DFT results

crystal, symmetry, system, theory, result, observed
CaF2-type Al2Pt, -, +2% axial strain in the [111] direction, BEEF-vdW, cell volume per atom 18 Å³/atom, unstrained Al2Pt (Fm-3m): volume 17.20 Å³/atom (diffraction)
MnFe4PdCo2, Pmmm, -, DFT (PBEsol), net spin moment 2.1 μB/atom, -